Calculated properties

formula, symmetry, case, method, atomic volume [Å3/atom], experiment
orthorhombic Pb4N2Se, "Cmcm, orthorhombic", -, PBEsol, 21.8, -
trigonal TiW3S7Te, "P3m1, trigonal", -, rev-vdW-DF2, 19.0, -
orthorhombic PdCo2SiO4, "Fmm2, orthorhombic", -3% (001) biaxial strain, mBEEF, 11.7, -
β-VLiPO5, -, -, PET-OMat-S+D3(BJ) (machine-learned potential), 10.6, -
tetragonal ZnPt2CaGe, "P4/nmm, tetragonal", -, PBEsol, 18.1, -
rhombohedral Mo2W3Ta2, "R-3m, rhombohedral", -, r²SCAN, 16.3, -
rhombohedral Sn4SiGe3, "R3m, rhombohedral", uniaxial strain ∥ [0001]: -0.75%, GFN1-xTB (tight binding), 28.1, -
ScTi4Ga5, P4/mmm, -, PET-OMat-S (machine-learned potential), 16.3, -
monoclinic SnSi3O8, "C2, monoclinic", +3% (001) biaxial strain, PBEsol, 16.6, -
monoclinic MgCd5Te5S, "Cm, monoclinic", -, PBEsol, 26.0, -
tetragonal In3NaAs2Se2, "P-4m2, tetragonal", -, PBEsol, 29.4, -
cubic MoScBa2O6, "Fm-3m, cubic", -, MS-PBEl, 14.0, -
cubic Cd2Ca6N, "Fm-3m, cubic", -, HSE06, 29.2, -
rhombohedral NiGeO3, "R32, rhombohedral", "R32-ordered, unlike-pair fraction 75%", PBEsol, 9.5, -
orthorhombic Pb3Sn3C4Ge2, "Pmm2, orthorhombic", -, PBEsol, 21.0, -
TiTaFeNi, F-43m, -, LDA, 13.0, -
tetragonal CO2, "P42/mnm, tetragonal", -, LDA, 11.4, "CO2 (Pa-3): volume 14.82 Å³/atom (150 K, diffraction)"
calcium ferrite-type CaAl2O4, Pnma, -3% biaxial strain in the (001) plane, PBEsol, 9.0, unstrained CaAl2O4 (P21/c): volume 12.76 Å³/atom (diffraction)
Ca3TaO6, C2/m, +1.5% biaxial strain in the (100) plane, AM05, 13.8, -
tetragonal In5CoGd, "P4/mmm, tetragonal", -, PBEsol, 21.6, -
tetragonal AlSnFe, "I4mm, tetragonal", -, LDA, 14.7, -
KGaSiS4, I-4, -, PBEsol, 24.6, -
tetragonal Zn2Pt2Sm, "P4/mmm, tetragonal", -, optPBE-vdW, 19.9, -
Nb4Ag, I4/m, -, r²SCAN, 18.1, -